Calculated properties

With PBEsol+DMFT at 600 K, paramagnetic, we obtain for Be2MnO3 in Cmc21 (double counting: following, kelvin: 600) an E_g (DMFT, paramagnetic) of 5.0 eV, a largest long-time local moment (z component, paramagnetic DMFT) of 4.8 Bohr magnetons and a highest DMFT-calculated instantaneous local moment along the quantization axis of 4.86 Bohr magnetons.

With PBEsol+DMFT at 600 K, paramagnetic, we obtain for CrSbO3 in No. 148 (double counting: following, kelvin: 600) an E_g (DMFT, paramagnetic) of 2.5 eV, a largest long-time local moment (z component, paramagnetic DMFT) of 2.9 Bohr magnetons and a highest DMFT-calculated instantaneous local moment along the quantization axis of 3.06 Bohr magnetons.

With PBEsol+DMFT at 600 K, paramagnetic, we obtain for nickel orthoborate kotoite (double counting: following, kelvin: 600) an E_g (DMFT, paramagnetic) of 5.3 eV, a largest long-time local moment (z component, paramagnetic DMFT) of 1.9 Bohr magnetons and a highest DMFT-calculated instantaneous local moment along the quantization axis of 1.92 Bohr magnetons.

Calculations on Ni2PdBr6 in P-3m1 (double counting: following, kelvin: 600) with PBEsol+DMFT at 600 K, paramagnetic yield an E_g (DMFT, paramagnetic) of 0.9 eV, a largest long-time local moment (z component, paramagnetic DMFT) of 1.9 Bohr magnetons and a highest DMFT-calculated instantaneous local moment along the quantization axis of 1.90 Bohr magnetons.

Calculations on Co3OF4 in No. 44 (double counting: following, kelvin: 600) with PBEsol+DMFT at 600 K, paramagnetic yield an E_g (DMFT, paramagnetic) of 4.8 eV, a largest long-time local moment (z component, paramagnetic DMFT) of 2.9 Bohr magnetons and a highest DMFT-calculated instantaneous local moment along the quantization axis of 2.94 Bohr magnetons.

Calculations on cobalt gallium telluride (CoGa2Te4) in No. 82 (double counting: following, kelvin: 600) with PBEsol+DMFT at 600 K, paramagnetic yield an E_g (DMFT, paramagnetic) of 1.3 eV, a largest long-time local moment (z component, paramagnetic DMFT) of 2.8 Bohr magnetons and a highest DMFT-calculated instantaneous local moment along the quantization axis of 2.87 Bohr magnetons.

Calculations on manganese technetium oxide (MnTcO3) in No. 161 (double counting: following, kelvin: 600) with PBEsol+DMFT at 600 K, paramagnetic yield an E_g (DMFT, paramagnetic) of 1.6 eV, a largest long-time local moment (z component, paramagnetic DMFT) of 4.8 Bohr magnetons and a highest DMFT-calculated instantaneous local moment along the quantization axis of 4.84 Bohr magnetons.

Calculations on NiTc2O6 in P42/mnm (double counting: following, kelvin: 600) with PBEsol+DMFT at 600 K, paramagnetic yield an E_g (DMFT, paramagnetic) of 0.0 eV, a largest long-time local moment (z component, paramagnetic DMFT) of 1.6 Bohr magnetons and a highest DMFT-calculated instantaneous local moment along the quantization axis of 2.10 Bohr magnetons.

Calculations on O3-potassium chromite (double counting: following, kelvin: 600) with PBEsol+DMFT at 600 K, paramagnetic yield an E_g (DMFT, paramagnetic) of 2.9 eV, a largest long-time local moment (z component, paramagnetic DMFT) of 2.9 Bohr magnetons and a highest DMFT-calculated instantaneous local moment along the quantization axis of 3.08 Bohr magnetons.

With PBEsol+DMFT at 600 K, paramagnetic, we obtain for potassium nickel manganese oxide (KNiMn3O8) in No. 166 (double counting: following, kelvin: 600) an E_g (DMFT, paramagnetic) of 0.0 eV, a largest long-time local moment (z component, paramagnetic DMFT) of 2.9 Bohr magnetons and a highest DMFT-calculated instantaneous local moment along the quantization axis of 3.12 Bohr magnetons.

Calculations on MnB2O4 in Pc (double counting: following, kelvin: 600) with PBEsol+DMFT at 600 K, paramagnetic yield an E_g (DMFT, paramagnetic) of 6.0 eV, a largest long-time local moment (z component, paramagnetic DMFT) of 4.9 Bohr magnetons and a highest DMFT-calculated instantaneous local moment along the quantization axis of 4.88 Bohr magnetons.

With PBEsol+DMFT at 600 K, paramagnetic, we obtain for spinel MgV2O4 in No. 227 (double counting: following, kelvin: 600) an E_g (DMFT, paramagnetic) of 0.5 eV, a largest long-time local moment (z component, paramagnetic DMFT) of 1.9 Bohr magnetons and a highest DMFT-calculated instantaneous local moment along the quantization axis of 2.14 Bohr magnetons.

Calculations on manganese tantalum oxide (Mn4Ta2O9) in No. 165 (double counting: following, kelvin: 600) with PBEsol+DMFT at 600 K, paramagnetic yield an E_g (DMFT, paramagnetic) of 3.4 eV, a largest long-time local moment (z component, paramagnetic DMFT) of 4.8 Bohr magnetons and a highest DMFT-calculated instantaneous local moment along the quantization axis of 4.85 Bohr magnetons. As measured, Mn4Ta2O9 (P-3c1) has a band gap of 3.5 eV (powder, UV-vis diffuse reflectance).

Calculations on manganese niobium iodide (MnNbI6) in No. 149 (double counting: following, kelvin: 600) with PBEsol+DMFT at 600 K, paramagnetic yield an E_g (DMFT, paramagnetic) of 0.0 eV, a largest long-time local moment (z component, paramagnetic DMFT) of 4.8 Bohr magnetons and a highest DMFT-calculated instantaneous local moment along the quantization axis of 4.82 Bohr magnetons.

With PBEsol+DMFT at 600 K, paramagnetic, we obtain for MnAs2O6 in P-31m (double counting: following, kelvin: 600) an E_g (DMFT, paramagnetic) of 3.2 eV, a largest long-time local moment (z component, paramagnetic DMFT) of 4.9 Bohr magnetons and a highest DMFT-calculated instantaneous local moment along the quantization axis of 4.88 Bohr magnetons.

Calculations on thallium manganese oxide (Tl2MnO4) in No. 164 (double counting: following, kelvin: 600) with PBEsol+DMFT at 600 K, paramagnetic yield an E_g (DMFT, paramagnetic) of 0.6 eV, a largest long-time local moment (z component, paramagnetic DMFT) of 1.8 Bohr magnetons and a highest DMFT-calculated instantaneous local moment along the quantization axis of 2.31 Bohr magnetons.